At the PBEsol level, MgTa2O6 in P42/mnm shows a mean atomic volume of 11.4 Å³ per atom. Experiment gives it a volume of 11.38 Å³/atom (diffraction).

According to GFN1-xTB (tight binding), R8 Ge in R-3 (+0.8% biaxial strain in the (0001) plane) has a mean atomic volume of 22.6 Å³ per atom. As measured, unstrained Ge (Fd-3m) has a volume of 22.63 Å³/atom (298 K, diffraction).